First-principles data

HSE06@PBE gives alpha-quartz GeO$_2$(0001) in P3$_2$21, No. 154 (film 9.4 angstroms in thickness) a conduction band minimum below the vacuum level of 4.6 eV.
PBEsol predicts that a neutral vacant silicon site in tetragonal LaRu$_2$Si$_2$ in I4/mmm, No. 139 (periodic cell with 25 atoms) has an electronic density of states near the Fermi level (within about 0.4 eV) of 0.627 states/eV per atom.
rev-vdW-DF2 gives an atomically thin sheet of rhombohedral GeSb$_2$STe$_3$ in R3m, No. 160 (layer count 1) (remark: doubtful) a VBM depth below vacuum of 4.7 eV.
PBE+D3(BJ) predicts that 4Hb-TaSe$_2$ in P6$_3$/mmc, No. 194 has a mean atomic volume of 21 Å³/atom. Experiment gives it a volume of 21.67 Å³/atom (diffraction).
PBE+D3(BJ) predicts that tin substituting for indium (next to 4 As) in orthorhombic In$_2$AlAs$_2$Sb in Imm2, No. 44 (1 out of 10) (remark: doubtful: it includes the strain energy of another functional's geometry) has a ΔE$_{sub}$ of 0.5 eV.
PET-OMat-S (machine-learned potential) predicts that YPb2VO6 in Amm2 has a B$_0$ of 56 GPa.
PBE predicts that a neutral vacant gallium site (site 2 of 2) in trigonal ordered Ga$_{0.5}$Al$_{0.5}$N in P3m1, No. 156 (32-atom cell, chemical potentials of the pure elements) has a defect formation enthalpy ΔH$_f$ of 6.9 eV.
PBE predicts that Na6CuAgO4 in R-3 has an enthalpy of formation of -1.0 eV per atom.
LDA gives an atomically thin sheet of monoclinic MoSSe in Cm, No. 8 (layer count 1) an electron effective mass m* of 0.51 m0.
AM05 predicts that hexagonal LiBiBa$_6$N$_2$ in P$\bar{6}$m2, No. 187 has a mean atomic volume of 35 Å³/atom.
MACE-MPA-0 (machine-learned potential) gives orthorhombic ordered Ba$_{0.5}$Sr$_{0.5}$Hf$_{0.5}$Ti$_{0.5}$O$_3$ in Pmmm, No. 47 a Debye temperature from elastic constants of 530.4 K.
SevenNet-0 (machine-learned potential) gives orthorhombic ordered NiGe$_{0.5}$Si$_{0.5}$(010) in Pmn2$_1$, No. 31 (film 5.4 angstroms in thickness) a surface energy of 1.3 J/m2.
revPBE+D3(BJ) gives β-NaFeO2-type ZnGeN$_2$(100) (film 13.6 angstroms in thickness) a VBM depth below vacuum of 5.3 eV.
PET-OMat-S (machine-learned potential) predicts that HfMn3Fe3Si5Ge in P1 (remark: not the ground state) has a mean atomic volume of 13 Å³/atom.
PBE gives orthorhombic Ta$_2$NbGe$_6$ in C222, No. 21 a length of lattice vector a of 5.001 Å, a b of 8.666 Å and a unit cell dimension c of 6.810 Å.
PET-OMat-S (machine-learned potential) predicts that CoPtCu5 in Cm has a B$_0$ of 160 GPa.